DFT results

When Nb4AlGeC2 (space group P-6m2) is calculated with HSEsol, the calculated band gap is 0.00 eV.
We ran hybrid DFT (HSE06) on AgCa2GaTe4 (space group I-42m) and found that its calculated band gap is 2.10 eV.
We ran OFR2 on Nb2Os (space group P-3m1) and found that its calculated band gap is 0.00 eV.
When hcp Ni (-1.5% uniaxial strain along [0001]) is calculated with PBEsol+DMFT, the calculated band gap is 0.00 eV. Experiment gives unstrained Ni (Fm-3m) a band gap of 0 eV (a metal, no gap).